crystal; space group; system; functional; result; measured
monoclinic W2Mo5; C2/m; -; PET-OMAD-S (machine-learned potential); lowest zone-center optical phonon frequency (negative if imaginary) 145.3 1/cm; -
hexagonal Zr5SiSb3; P63/mcm; -; MACE-MPA-0 (machine-learned potential); E_f -0.81 eV per atom; -
FeB-type LaSi; Pnma; (010) surface, 6.0 Å film; r2SCAN meta-GGA; density of states within about 0.2 eV of the Fermi energy 1.001 states/eV per atom; -
monoclinic YNbO4; P21; -; DFT (PBEsol); mean atomic volume 11.8 Å³/atom; YNbO4 (C2/c): volume 12.22 Å³/atom (diffraction)